1. Ga₂ZnCuY [I4mm, no. 107]: PET-OMat-S (machine-learned potential) bulk modulus 81 GPa
2. WC-type TaN, -3.6% (101̄0) biaxial strain: LDA volume 9.9 Å3/atom; vs lab value: unstrained TaN (P-6m2): volume = 10.78 Å³/atom (diffraction)
3. Al₆NiCo₅ [Cmmm, no. 65], fixed Ru₅NiAl₆ cell: PBEsol net magnetization 0.12 μB per atom
4. Sn₄CSi₃ [Amm2, no. 38]: HSE06 (remark: doubtful: it includes the strain energy of another functional's geometry) formation energy per atom 0.42 eV atom⁻¹
5. Al₂GaYN₄ [C2/m, no. 12]: HSE06 calculated bandgap energy 3.05 eV
6. ordered ScSb₀.₅As₀.₂₅P₀.₂₅ [P3̄m1, no. 164]: HISS volume 22.4 Å3/atom
7. SnTlSbBr₆ [P312, no. 149], -3.6% (0001) biaxial strain: HSE06 calculated bandgap energy 2.60 eV
8. CaMn2P2 [I4/mmm], -0.5% biaxial strain in the (001) plane: r2SCAN electronic density of states near the Fermi level (within about 0.2 eV) 0.473 states/eV per atom, spin polarisation of the electronic states near the Fermi level -39.90 %, largest atomic spin magnetic moment 1.567 μ_B; vs lab value: CaMn2P2 (P-3m1): ordered moment = 4.2 μB (for Mn, give or take 0.5, at a low temperature, by neutron diffraction, on a single crystal)